Calculated properties

DFT-r2SCAN run on monoclinic ordered In0.625Al0.375As (Cm) finished: cell parameter a = 27.53 Å, cell parameter along the b axis = 4.199 Å, c-axis length = 7.282 Å
DFT-HSE06 run on monoclinic Rb2MoO2S2 (C2/c), vanadium replacing Mo, 1 in 4 finished: cell parameter a = 11.91 Å, cell parameter along the b axis = 7.352 Å, c-axis length = 10.24 Å, mean distance between the dopant and its 2 nearest neighbours = 1.638 Å, change in cell volume per atom = -0.099 %
DFT-HSE06 run on triclinic potassium lead oxide (K2PbO2) (P-1), point defect N_O (site 1 of 4), 1 in 16 finished: cell parameter a = 7.363 Å, cell parameter along the b axis = 7.643 Å, c-axis length = 10.03 Å, average distance from the impurity site to its closest neighbour = 2.165 Å, change in cell volume per atom = 0.895 %
DFT-r2SCAN run on Na2AgSbCl6 (R3) finished: cell parameter a = 6.930 Å, c-axis length = 18.60 Å
DFT-r2SCAN run on triclinic lithium uranium molybdenum oxide (Li2UMo2O10) (P-1) finished: cell parameter a = 5.392 Å, cell parameter along the b axis = 5.817 Å, c-axis length = 8.242 Å [observed: a = 5.346, b = 5.83, c = 8.265 Å (X-ray diffraction, on the paper's own axes)]
DFT-r2SCAN run on tetragonal Zr-Ni-Sn compound Zr4NiSn (P4/mcc), point defect Cd_Sn, 1 in 4 finished: cell parameter a = 6.713 Å, c-axis length = 5.543 Å, mean distance between the dopant and its 10 nearest neighbours = 2.984 Å, change in cell volume per atom = -0.269 %
DFT-r2SCAN run on orthorhombic Ni-Ag-Cu-In compound NiAgCu2In8 (C222), point defect Li_Cu (next to 8 In and 2 Ni), 1 in 6 finished: cell parameter a = 5.387 Å, cell parameter along the b axis = 9.399 Å, c-axis length = 9.492 Å, mean distance between the dopant and its 10 nearest neighbours = 2.791 Å, change in cell volume per atom = 0.643 %
DFT-r2SCAN run on tetragonal Ta-W-Co compound Ta2WCo9 (P4/mmm) finished: cell parameter a = 3.586 Å, c-axis length = 10.76 Å